crystal, symmetry, case, theory, remark, result, observed
Ru3NiCuAl3, "Amm2, orthorhombic", -0.5% biaxial strain in the (001) plane, PBE, -, density of electronic states g(E) within roughly 0.2 eV on either side of the Fermi level 0.931 states/eV per atom; strain energy Es 0.766 meV/atom; average of the two in-plane principal stresses (tension taken as positive) -1.856 GPa, -
MoSiC2, "P-4m2, tetragonal", -, PBE, without LO-TO splitting, maximum zone-center phonon frequency (no LO-TO splitting) 696 cm⁻¹, -
Rb2SrBaBr6, "P2_1/c, monoclinic", -, PBE, -, ΔEf -2.11 eV/atom, -
SnSSe, "P3m1, trigonal", -, r²SCANh, -, calculated E_gap 1.15 eV, "SnSSe (alloy, P-3m1): band gap = 1.59 eV (nanostructure, diffuse reflectance)"